Q: What does PBEsol give for GaAuZr2 (I4/mmm)?
A: The frequency of the lowest Γ-point optical mode (negative values denote imaginary frequencies) is 90.28 cm-1, the e-ph resistivity at 300 K (I ∥ ab) is 23.05 uOhm cm, the ρ_c (phonon-limited, 300 K) is 47.37 uOhm cm, the electron-phonon coupling parameter is 0.650 and the electron mean free path at 300 K is 3.371 nm.

Q: What does GW (G0W0 from r²SCAN) give for Zn5S4Te (R3m)?
A: The calculated electronic band gap is 1.41 eV.

Task: estimate the HSE06@PBE result for Cd2MgS3 (P3m1) (under biaxial strain of +3.6% in the (0001) plane, other dimensions fixed).
Answer: calculated electronic band gap 2.35 eV

Task: estimate the HSE06+BSE result for LuLa3O6 (P3m1) (+2.4% [0001] uniaxial strain) (remark: doubtful).
Answer: E_b (lowest direct exciton) 0.565 eV and BSE refractive index at 589 nm 2.164

Task: estimate the r²SCAN result for AgHTe (P21/m).
Answer: bulk modulus B_0 18 GPa

Task: estimate the PET-OMAD-S (machine-learned potential) result for As2Al2N3P (Pmm2).
Answer: enthalpy of formation -0.08 eV/atom

Q: What does r²SCAN give for PtZrGe (F-43m) (at a pressure of 1.5 GPa)?
A: The average volume per atom is 19.4 Å³/atom.
Experimentally, PtZrGe (Pnma) at ambient pressure has a volume of 16.91 Å³/atom (295 K, diffraction).

Q: What does PET-OMat-S (machine-learned potential) give for In2S (Cmcm)?
A: The enthalpy of formation is -0.30 eV/atom.

Q: What does PBEsol give for Cd3S2Te (I-4m2)?
A: The calculated lowest direct band-gap energy E_dir is 0.494 eV.

Task: estimate the r²SCAN result for Zn3Sc4Si (R-3m).
Answer: enthalpy of formation -0.50 eV/atom

Task: estimate the GW (G0W0 from r²SCAN) result for Pd2K4S5O (Cm).
Answer: calculated electronic band gap 1.50 eV

Task: estimate the HSE06 result for SnBaLi2O4 (I-42m).
Answer: calculated electronic band gap 4.36 eV

Q: What does optB86b-vdW give for CoRh3 (Pm-3m)?
A: The total magnetic moment per atom is 0.67 μB per atom.

Q: What does PET-MAD-S 1.6 (machine-learned potential) give for Ca3W2N6 (I4/mmm) (remark: without LO-TO splitting)?
A: The ω_max(Γ) is 911 cm-1.

Q: What does MACE-MPA-0 (machine-learned potential) give for Zn2NiSi (I4/mmm)?
A: The arithmetic mean of the Voigt and Reuss shear moduli is 32.01 GPa, the Young's modulus (Voigt–Reuss–Hill average) is 88.64 GPa, the elastic modulus C11 is 194.7 GPa, the elastic modulus C12 is 131.1 GPa, the elastic modulus C13 is 78.68 GPa and the elastic modulus C33 is 191.4 GPa.

Task: estimate the HSE06 result for MoHf3CN3 (Pm-3m) (remark: without LO-TO splitting).
Answer: ω_max(Γ) 612 cm-1